MVS predicts that TiPt4Al in Cmmm (+3% biaxial strain in the (001) plane, other dimensions held) has a density of states within about 0.2 eV of the Fermi level of 0.448 states/eV per atom.

GGA-PBEsol predicts that B11 AgTi in #129 has a phonon-limited resistivity at 300 K of 12 μΩ cm.

BEEF-vdW gives Ba1 La3 in #123 a volume of 42 Å³/atom.

HISS gives ZnRh3 in I4/mmm a calculated band gap of 0.0 eV.

SevenNet-0+D3(BJ) (machine-learned potential) gives Ag1 Au1 Cs6 O2 in #187 a volume of 37 Å³/atom.

rev-vdW-DF2 predicts that Ga1 In1 N2 in #160 (remark: doubtful: it includes the strain energy of another functional's geometry) has a formation energy of -0.2 eV/atom.

MACE-MPA-0 (machine-learned potential) predicts that Hg1 Te2 Zn1 in #122 (at a pressure of 4.5 GPa) has a lowest optical phonon at the zone centre (negative if imaginary) of 17.55 cm⁻¹.

SCAN gives SnGe4C in I-4m2 (at 3 GPa) a volume of 20 Å³/atom.

r²SCAN gives Al1 N4 Nb1 W2 in #156 a volume of 12 Å³/atom.

r²SCAN predicts that Al5 As2 P2 Sb1 in #44 has a lattice constant a of 4.028 Å, a lattice constant b of 4.029 Å, a lattice constant c of 28.43 Å, a density of 3.372 g/cm³, a mean distance to the nearest neighbour of 2.447 Å and a shortest distance from P to its first shell of neighbours of 2.403 Å.

GGA-PBEsol gives Cu1 W5 in #123 (lattice parameters set to Nb5Cu values) a resistivity from phonons at 300 K (in the basal plane) of 44.35 μΩ cm, a resistivity from phonons at 300 K (along c) of 36.02 μΩ cm, an electron-phonon coupling constant λ of 0.586 and an electrons' mean free path at 300 K of 4.425 nm.

GGA-PBEsol predicts that wurtzite zinc telluride (+1.2% (10-10) biaxial strain) (remark: doubtful) has a static dielectric constant of 11. In the lab, unstrained ZnTe (zincblende) shows a static permittivity of 10.1 (clamped).

HSE06 predicts that Bi1 Ni2 O7 P1 in #8 (lattice parameters set to Ni2VPO7 values) has a calculated band gap of 2.8 eV.

GGA-PBEsol predicts that MgPtNiAl in F-43m has a lowest optical phonon at the zone centre (negative if imaginary) of 130.6 cm⁻¹.

HSE12s predicts that Ag2 Ga1 S4 Y1 in #82 (lattice parameters set to ScAg2GaS4 values) (remark: without LO-TO splitting) has a highest zone-center phonon frequency of 371 cm-1.

HISS gives Al6 Cu1 Si2 in #189 a density of states within about 0.2 eV of the Fermi level of 0.308 states/eV per atom.

GGA-PBEsol predicts that Cr1 Ga1 Mn2 in #225 (-1.2% (001) biaxial strain) (remark: doubtful) has a net magnetic moment of 0.3 μB/atom.

GGA-PBEsol gives Ag1 Al2 Li1 Te4 in #82 a lowest optical phonon at the zone centre (negative if imaginary) of 37.48 cm⁻¹, a mean electronic relative permittivity of 7.566, a long-wavelength refractive index (mean over directions) of 2.751 and a birefringence (extraordinary less ordinary index) of 0.007.

GGA-PBEsol predicts that Ga1 N2 Ti1 in #123 has a bulk modulus of 239 GPa.

PBEsol+SOC gives Al1 Pb1 Pt1 in #216 a volume of 21 Å³/atom.

GGA-PBEsol predicts that Al4 N2 P1 Sb1 in #8 has a bulk modulus of 108 GPa.

LAK gives half-Heusler TiPtSn a volume of 20 Å³/atom. When it is measured, the volume is 19.48 Å³/atom (diffraction).

PET-OMat-S+D3(BJ) (machine-learned potential) predicts that Pt1 S4 Se2 Sn2 in #12 (-0.5% (100) biaxial strain) has an energy relative to the unstrained cell of 0.236 meV/atom and a mean in-plane stress, positive in tension of -0.345 GPa.

WC gives Ge1 Si2 in #156 (+2.4% uniaxial strain parallel to [0001]) a calculated smallest direct gap of 1.189 eV.

LDA gives Al1 In1 O2 in #33 (remark: doubtful: it includes the strain energy of another functional's geometry) a formation energy of -2.3 eV/atom.

rVV10 predicts that B1 Se1 Ta1 in #166 has a formation energy of -0.7 eV/atom.

GGA-PBEsol gives ScInZr2N4 in Cmmm a bulk modulus of 231 GPa.

PET-OMat-S (machine-learned potential) gives CoRu7 in Fm-3m a lowest optical phonon at the zone centre (negative if imaginary) of 94.30 cm⁻¹.

GGA-PBEsol predicts that Pb4 S1 Sn1 Te4 in #166 has a shear modulus (Hill average) of 28.49 GPa, a Young's modulus (Hill average) of 71.31 GPa, an elastic constant C11 of 84.32 GPa, an elastic constant C12 of 22.85 GPa and an elastic constant C13 of 36.92 GPa.

MACE-MPA-0 (machine-learned potential) gives CaAgBiO4 in I-4 (remark: doubtful: the cell is unstable against strain in DFT) a bulk modulus of 31 GPa.

PET-OMAD-S (machine-learned potential) predicts that Be2 Ca1 N2 in #140 has a bulk modulus of 112 GPa.

LDA gives Ge7 Mo2 Si1 W2 in #107 a density of states within about 0.4 eV of the Fermi level of 0.252 states/eV per atom.